Calculated properties

rock-salt calcium oxide in Fm-3m, no. 225 was studied in HSE06+D3, where its optical permittivity ε_opt equals 3.36. Measurements on it find an electronic permittivity of 3.4 (from n squared).

Within vdW-DF-cx, hexagonal HoB2 (holmium diboride) in P6/mmm, no. 191 is found to have an E_form of -0.69 eV atom⁻¹.

Within optB88-vdW, Ba3Ta2Se9 in P21/c is found to have a computed min. direct gap of 1.26 eV. Measurements on Ba3Ta2Se9 (P21/c) find a band gap of 1.6 eV (monoclinic Ba3TM2Se9 type, powder, 298 K, UV-vis diffuse reflectance).

Within PBE, orthorhombic Bi1 Cu3 S3 in P212121, no. 19 is found to have a highest zone-centre mode frequency (LO/TO splitting included) of 328 cm⁻¹.

Within r²SCAN, corrected for spin-orbit coupling, Ag2VI3O11 in Pbca is found to have a computed min. direct gap of 1.03 eV.

Within r²SCAN+D3, Reuss's bound, as under hydrostatic pressure, orthorhombic InVO4 (indium vanadate) in Cmcm, no. 63 is found to have a B0 of 81 GPa. Experimentally, InVO4 (Cmcm) has a bulk modulus of 69 GPa (CrVO4-type).

Within r²SCAN+D3, cubic thallium(III) oxide is found to have a mean atomic volume of 14.8 Å3/atom. Experimentally, it has a volume of 14.65 Å³/atom (diffraction).

Within PBE0, hafnium tin carbide MAX phase in P63/mmc, no. 194 is found to have a c33 of 260 GPa, a c44 of 105 GPa and a c66 of 86.6 GPa.

rock-salt sodium fluoride in Fm-3m, no. 225 was studied in r²SCAN-L, where its E_form equals -2.85 eV atom⁻¹. When it is measured, the formation enthalpy is -136 kcal/mol (rock-salt).

Within HSE06+D3, triclinic K1 Sb1 Se2 in P-1, no. 2 is found to have a computed band-gap energy of 1.96 eV.

Within PBE, Fe3P in I-4 is found to have a mean atomic volume of 11.2 Å3/atom.

hexagonal Ba1 O11 V6 in P63/mmc, no. 194 was studied in r²SCAN+D4, where its computed band-gap energy equals 0.00 eV.